Computed values

La1 O6 Ru2 Sr1 [Pmn21, orthorhombic] by DFT (r2SCAN) => atomic volume 12.3 Å³ per atom
Ce2 Li3 Se6 U1 [C2/m, monoclinic] by DFT (r2SCAN) => atomic volume 25.2 Å³ per atom
PbCuPdF6 [C2] by r²SCAN+U => atomic volume 15.8 Å³ per atom
C14H20CoN8O8 [P-1, triclinic] by r²SCAN+rVV10 => atomic volume 9.1 Å³ per atom
Ni9 V1 Y2 [P4/mmm, tetragonal] by DFT (r2SCAN) => atomic volume 12.9 Å³ per atom
Ca3 P6 Pa1 Zr2 [C2/m, monoclinic] by DFT (r2SCAN) => atomic volume 22.0 Å³ per atom
C7H8AgN3O4 [P-1] by r²SCAN+rVV10 => atomic volume 9.4 Å³ per atom [experimental value: volume 10.18 Å³/atom (153 K, diffraction)]
Ga1 Mo1 Ta1 [I4mm, tetragonal] by DFT (r2SCAN) => atomic volume 16.2 Å³ per atom
Fe2 In3 La12 [I4/mmm, tetragonal] by DFT (r2SCAN) => atomic volume 32.3 Å³ per atom
Ce4 O4 Se3 [C2/m, monoclinic] by DFT (r2SCAN) => atomic volume 20.1 Å³ per atom [experimental value: Ce4 O4 Se3 (Amm2): volume 20.32 Å³/atom (293 K, diffraction)]
AgRhF4 [P21/c] by DFT (r2SCAN) => atomic volume 13.1 Å³ per atom
C14H10Cl4 [P21, monoclinic] by r²SCAN+rVV10 => atomic volume 11.7 Å³ per atom
Cu4 Ni1 [I4/mmm, tetragonal] by DFT (r2SCAN) => atomic volume 11.2 Å³ per atom
Cu1 La2 Pd6 [C2/m, monoclinic] by DFT (r2SCAN) => atomic volume 18.7 Å³ per atom
ordered TiGa0.75Al0.25 [Pmmm, orthorhombic] by DFT (r2SCAN) => atomic volume 15.6 Å³ per atom
As2 O1 S2 [P1, triclinic] by r²SCAN+rVV10 => atomic volume 20.6 Å³ per atom
Al2 Fe1 [Fddd, orthorhombic] by DFT (r2SCAN) => atomic volume 13.0 Å³ per atom
Au2 Cu3 Ge1 [Cmmm, orthorhombic] by DFT (r2SCAN) => atomic volume 14.3 Å³ per atom
C8H18N2O9 [P2/c, monoclinic] by r²SCAN+rVV10 => atomic volume 8.1 Å³ per atom
Ba3LaZn4 [P4/mmm] by DFT (r2SCAN) => atomic volume 31.8 Å³ per atom
RbCeAuTe3 [Cmcm] by r²SCAN+rVV10 => atomic volume 33.5 Å³ per atom
ZrVAl [Imma] by DFT (r2SCAN) => atomic volume 17.9 Å³ per atom
Ac1 Rb1 Se4 Ti1 [P21/m, monoclinic] by r²SCAN+rVV10 => atomic volume 31.9 Å³ per atom
Ca2CuIrO6 [P-1] by DFT (r2SCAN) => atomic volume 11.6 Å³ per atom
B1 Br5 La4 [C2/m, monoclinic] by r²SCAN+rVV10 => atomic volume 31.8 Å³ per atom
Li2PbTeO6 [Pnn2] by DFT (r2SCAN) => atomic volume 11.6 Å³ per atom
Au3 Hf2 Ni1 [P4mm, tetragonal] by DFT (r2SCAN) => atomic volume 17.3 Å³ per atom
Al3 Cu1 Pt4 Y2 [P-4m2, tetragonal] by DFT (r2SCAN) => atomic volume 17.9 Å³ per atom
Ti2PtCu2AuZn2 [P-4m2] by DFT (r2SCAN) => atomic volume 14.4 Å³ per atom
Br6 In1 K5 [C2/m, monoclinic] by r²SCAN+rVV10 => atomic volume 35.1 Å³ per atom
K3Sc2NpTe6 [C2/m] by r²SCAN+rVV10 => atomic volume 33.6 Å³ per atom
Ga1 In1 S1 Se3 Zn1 [P1, triclinic] by r²SCAN+rVV10 => atomic volume 24.7 Å³ per atom